Simulation summary

crystal & symmetry & expt. & theory & n & linear birefringence \\
\hline
CaSiF6 & Fm-3m & - & r2SCAN, of the electrons alone, at long wavelengths & 1.335 & 0.000 \\
KNbWO$_{6}$ & Ima2 & - & r2SCAN, of the electrons alone, at long wavelengths & 2.069 & 0.168 \\
MnSiP & Aea2 & - & r2SCAN, of the electrons alone, at long wavelengths & 4.659 & 0.315 \\
(H$_{3}$O)LiSeO$_{4}$ & P1 & - & r2SCAN, of the electrons alone, at long wavelengths & 1.533 & 0.039 \\
LiGeBr$_{3}$ & R$\bar{3}$ & - & r2SCAN, of the electrons alone, at long wavelengths & 2.131 & 0.075 \\
CsAgO & I4/mmm & - & r2SCAN, of the electrons alone & 1.915 & 0.186 \\
zinc-blende AlP & - & refractive index 3 (zincblende, at 500 nm) & r2SCAN, of the electrons alone, at long wavelengths & 2.707 & 0.000 \\
LiAl(CN$_{2}$)$_{2}$ & C2/c & - & r2SCAN, of the electrons alone, at long wavelengths & 1.861 & 0.542 \\
SrTiO$_{3}$ & R3m & SrTiO3 (Pm-3m): refractive index 2.4254 (at 560 nm, 293 K); SrTiO3 (phase not stated): size of the birefringence 0.0024 (single crystal, fully 18O-substituted, approximate low-temperature maximum, under 1.40 kV/cm along [110], rotating analyzer) & r2SCAN, of the electrons alone, at long wavelengths & 2.344 & 0.024 \\
Li$_{4}$NBr & R$\bar{3}$m & - & r2SCAN, of the electrons alone, at long wavelengths & 1.987 & 0.023 \\
CaSO$_{4}$ & Cmcm & refractive index 1.587 (CaSO4 II (anhydrite), average over directions), size of the birefringence 0.044 (anhydrite, at 589 nm, gamma minus alpha) & r2SCAN, of the electrons alone, at long wavelengths & 1.566 & 0.015 \\
scheelite-type LiScF$_{4}$ & - & - & r2SCAN, of the electrons alone, at long wavelengths & 1.561 & 0.031 \\
K$_{2}$LiVO$_{4}$ & I$\bar{4}$ & - & r2SCAN, of the electrons alone, at long wavelengths & 1.681 & 0.015 \\
RbNaO & P4/nmm & - & r2SCAN, of the electrons alone, at long wavelengths & 1.764 & 0.024 \\
α-NaOH & - & refractive index 1.472 (orthorhombic, at 589 nm, greatest principal value) & r2SCAN, of the electrons alone, at long wavelengths & 1.494 & 0.029 \\
Y$_{2}$Ti$_{3}$MoO$_{12}$ & P2$_{1}$/c & - & r2SCAN, of the electrons alone, at long wavelengths & 2.379 & 0.205 \\
BaSiN$_{2}$ & C2/c & - & r2SCAN, of the electrons alone, at long wavelengths & 2.118 & 0.067 \\
Pb$_{3}$UO$_{6}$ & Pnma & - & r2SCAN, of the electrons alone, at long wavelengths & 2.362 & 0.094 \\
LuCuO$_{2}$ & R$\bar{3}$m & - & r2SCAN, of the electrons alone, at long wavelengths & 2.190 & 0.177 \\
thortveitite-type Cd$_{2}$V$_{2}$O$_{7}$ & - & - & r2SCAN, of the electrons alone, at long wavelengths & 2.067 & 0.047 \\
Ra$_{2}$MgF$_{6}$ & P$\bar{3}$m1 & - & r2SCAN, of the electrons alone, at long wavelengths & 1.580 & 0.002 \\
Pb$_{2}$MgWO$_{6}$ & Fm$\bar{3}$m & - & r2SCAN, of the electrons alone, at long wavelengths & 2.440 & 0.000 \\
Na2Al2SeS3 & Fmm2 & - & r2SCAN, of the electrons alone, at long wavelengths & 2.103 & 0.172 \\
YScAl2C2O2 & R-3m & - & r2SCAN, of the electrons alone, at long wavelengths & 2.877 & 0.306 \\